First-principles data

[DFT-PBE] FeNbO4 (iron(III) niobate) (space group F222): ΔE_f = -2.05 eV/atom
[DFT-PBE] Pb4Bi2O9 (space group P-3m1), in the unit cell of Pb4Nb2O9: mean nearest-neighbor separation = 2.253 Å, Bi-site bond length averaged over the 3 nearest neighbours = 2.069 Å
[RPBE] zinc-blende AlP (space group F-43m), +3.38% shear strain between [110] and [001]: theoretical energy band gap = 1.59 eV [measured: unstrained AlP (F-43m): band gap = 2.5 eV]
[DFT-PBEsol] Si5Ge2Sn3 (space group Cm), +3% equibiaxial strain in (001), other strain components zero: mean nearest-neighbor separation = 2.495 Å, shortest center-to-vertex distance in the Sn coordination polyhedron = 2.599 Å, d_max from Sn to its first coordination shell = 2.852 Å
[optB88-vdW] GaAl4As5 (space group Cm): theoretical energy band gap = 1.65 eV
[PET-OMat-S (machine-learned potential)] Ti2Ta2Co5Ni (space group P4mm): ΔE_f = -0.22 eV/atom
[rSCAN] tetragonal hafnium oxide: mean atomic volume = 10.9 Å³/atom [measured: HfO2 (P21/c): volume = 11.53 Å³/atom (diffraction)]
[PBE+U] Co3VPO8 (space group C2/m): maximum site-projected spin moment = 2.740 μ_B